Calculations on NaB15 [Imma, #74] with rVV10 yield a lattice parameter a of 5.848 Å, a cell parameter along the b axis of 10.283 Å and a c lattice constant of 8.450 Å. In experiments on it, a = 5.847, b = 10.298, c = 8.415 Å (diffraction, on the paper's own axes). Calculations on gray As [R-3m] with DFT-r2SCAN (remark: it relaxed far from the starting structure) yield a second-order elastic constant C66 of 47.2 GPa. Experiment gives it a C66 of 50 GPa (single crystal, ultrasonic pulse echo). With vdW-DF2, we obtain for CsInTe2 [C2/c, #15] a lattice parameter a of 12.937 Å, a cell parameter along the b axis of 12.936 Å, a c lattice constant of 18.683 Å and an angle between the a and c axes of 99.86 deg. Calculations on L12-ordered Fe3Pt with optB88-vdW yield a μ_spin(Fe) of 2.72 μ_B and a μ_spin(Pt) of 0.40 μ_B. Experimentally, it has an ordered moment of 2.7 μB (for Fe) and an ordered moment of 0.5 μB (ordered fcc, for Pt). With vdW-DF2, we obtain for iron(III) selenite (Fe2(SeO3)3) [P63/m, #176] a μ_spin(Fe) of 3.64 μ_B. With RPBE, we obtain for CuAl2-type iron digermanide a lattice parameter a of 5.969 Å and a c lattice constant of 4.982 Å. Experiment gives it a = 5.9, c = 4.94 Å (tetragonal). Calculations on IrAs3 [Im-3] with AM05 yield a lattice parameter a of 8.471 Å. As measured, it has a = 8.47 Å (unfilled skutterudite, powder XRD). With LAK, we obtain for Ba3Zr2S7 [P42/mnm] a lattice parameter a of 7.194 Å and a c lattice constant of 25.670 Å. Experiment gives it a = 7.071, c = 25.418 Å (n=2 Ruddlesden-Popper, tetragonal, single crystal, 100 K, single-crystal X-ray diffraction). Calculations on WAl4 [Cm, #8] with optB86b-vdW yield a net magnetic moment μ of 0.00 μ_B/atom. Calculations on monocalcium gallate (CaGa2O4) [Pna21, #33] with PBE0 yield a computed direct gap E_g^dir of 5.58 eV. Calculations on sodium indate (NaInO2) [R-3m, #166] with HSEsol yield a lattice parameter a of 3.213 Å and a c lattice constant of 16.229 Å. Experimentally, NaInO2 (R-3m) has a = 3.235 Å (rhombohedral delafossite, hexagonal setting). Calculations on hexagonal zinc monosulfide (structure relaxed at the r²SCAN level) with QSGW yield a computed VBM–CBM gap of 4.38 eV. When it is measured, the band gap is 3.91 eV (2H, 2 K, gap at Gamma). With r2SCAN+rVV10, we obtain for zincblende beryllium selenide a computed VBM–CBM gap of 3.05 eV. In the lab, it shows a band gap of 4.2 eV. Calculations on L12 LiAl3 with BEEF-vdW yield an aggregate shear modulus of 45.9 GPa, an effective isotropic Young modulus Y of 112 GPa, a Poisson's ratio (polycrystalline average) of 0.224, a second-order elastic constant C11 of 139 GPa, a second-order elastic constant C12 of 32.3 GPa and a second-order elastic constant C13 of 32.3 GPa. With r2SCAN+rVV10, we obtain for zinc selenite (ZnSeO3) [Pbca, #61] a volume of 13.1 Å³ per atom. Experimentally, it has a volume of 13.40 Å³/atom (diffraction). With vdW-DF-cx, we obtain for 9R-BaRuO3 [R-3m] a lattice parameter a of 5.701 Å and a c lattice constant of 21.555 Å. Measurements on BaRuO3 (R-3m) find a = 5.75, c = 21.6 Å (9R, ceramic).